Simulation summary

Formula & Space group & System & Method & Calculated minimum direct band gap [eV] & measured \\
\hline
BiPO₄ & Cmcm & - & HSE06@PBE & 5.451 & - \\
In₂GaAs₃ & I4̄m2 & (100) facet, 4.2 Å thick layer & DFT-HSE06 & 1.882 & - \\
3R-MoS₂ & R3m & two-dimensional crystal, 2L & DFT-r2SCAN & 1.798 & - \\
o-HfO₂ & Pca2₁ & (100) facet, 5.2 Å thick layer & HSE06@PBE & 5.922 & bulk HfO2 (phase not stated): smallest direct gap 5.9 eV \\
wurtzite CdS & P6₃mc & - & HSE06@PBE & 1.975 & band gap 2.42 eV (bulk) \\
In2GaAlN4 & P3m1 & (11-20) surface, 6.7 Å film & PBE0@PBE & 2.588 & - \\
wurtzite GaP & P6₃mc & - & HSE06@PBE & 2.030 & GaP (P63mc): band gap 2.19 eV (nanostructure, film, 10 K, photoluminescence excitation) \\
wurtzite CuCl & P6₃mc & - & HSEsol & 2.252 & CuCl (zincblende, F-43m): band gap 3.4 eV \\
CaCdS₂O₈ & Amm2 & (010) facet, 3.5 Å thick layer & revPBE+D3 & 3.320 & - \\
ordered ZnS₀.₇₅Te₀.₂₅ & P3m1 & - & PBE0@PBE & 1.869 & - \\
OsSe₂ & Pa3̄ & (001) facet, 8.9 Å thick layer & PW91 & 0.268 & - \\
Sn2SSe & P21/m & sheet, 1 layer & PBE0@PBE & 2.042 & - \\